DFT results

Ti₈Al₄CN₃ in P3̄m1 | PET-OMat-S (machine-learned potential) | volume: 13.5 Å³ per atom
Ti₃V₂CN₄ in R3m, P = 9 GPa | SevenNet-l3i5 (machine-learned potential) | volume: 9.0 Å³ per atom
Ti₃Ta₂Nb₃C₄ in P3m1, (0001)-plane biaxial strain: +2.4% | DFT (PBEsol) | volume: 13.8 Å³ per atom
ordered Cd₀.₅Hg₀.₅Se in Pmn2₁ | MACE-MPA-0+D3(BJ) (machine-learned potential) | volume: 29.3 Å³ per atom
B2 TiRu in Pm3̄m | TPSS | volume: 14.4 Å³ per atom [measured: volume = 14.47 Å³/atom (diffraction)]
ordered Hf₀.₂₅Zr₀.₅Ti₀.₂₅N in Cccm | PET-MAD-S 1.6 (machine-learned potential) | volume: 11.4 Å³ per atom
ordered InGa₀.₅Al₀.₅O₃ in P6̄m2 | DFT (PBE) | volume: 11.8 Å³ per atom
K₃Cl₂Br in P3̄m1, (0001)-plane biaxial strain: -1% | CHGNet 0.3.0 (machine-learned potential) | volume: 29.7 Å³ per atom
BiTiO3 in R3m | r2SCAN meta-GGA | volume: 12.7 Å³ per atom
ordered PbHgSe₀.₅Te₁.₅ in Cm | DFT (PBE) | volume: 36.1 Å³ per atom
Hg₆Si₂O₇ in C2/m, ε_[100] = +1.6%, uniaxial | PBE+D3(BJ) | volume: 17.3 Å³ per atom [measured: unstrained Hg6Si2O7 (C2/m): volume = 16.74 Å³/atom (diffraction)]
Mg2AsTe2 in P63/mmc | PBE+D3(BJ) | volume: 24.5 Å³ per atom
Ba₂BiNbO₆ in P4/mmm | DFT (PBE) | volume: 16.2 Å³ per atom
ordered Sn₀.₀₆₂₅Ge₀.₃₁₂₅Si₀.₆₂₅ in P1 | PET-OMat-S (machine-learned potential) | volume: 22.2 Å³ per atom
PdIn in Pm-3m | DFT-LDA | volume: 16.5 Å³ per atom
In₆PAs₂Sb₃ in P3m1 | DFT (PBEsol) | volume: 30.8 Å³ per atom
NaLiIn2Se4 in C2221 | r2SCAN meta-GGA | volume: 29.7 Å³ per atom
ordered In₀.₅Al₁.₅O₃ in Cm, (001)-plane biaxial strain: -0.5% | SevenNet-0 (machine-learned potential) | volume: 10.8 Å³ per atom
TiWS₂Se₂ in P6̄m2 | GFN1-xTB (tight binding) | volume: 17.7 Å³ per atom
Hf3Mo3Sn2 in R32, +1.2% biaxial strain in the (11-20) plane | SevenNet-l3i5 (machine-learned potential) | volume: 19.1 Å³ per atom
Co₂Pd in P3̄m1 | EAM (force field) | volume: 12.6 Å³ per atom
ordered Ga₀.₅Al₀.₅N in Cm, (001)-plane biaxial strain: +1% | DFT (PBE) | volume: 11.3 Å³ per atom
β-Ge₃N₄, (0001)-plane biaxial strain: +1.2% | DFT (PBE) | volume: 13.1 Å³ per atom
LiZn4PBi2 in P4/mmm | DFT (PBEsol) | volume: 26.5 Å³ per atom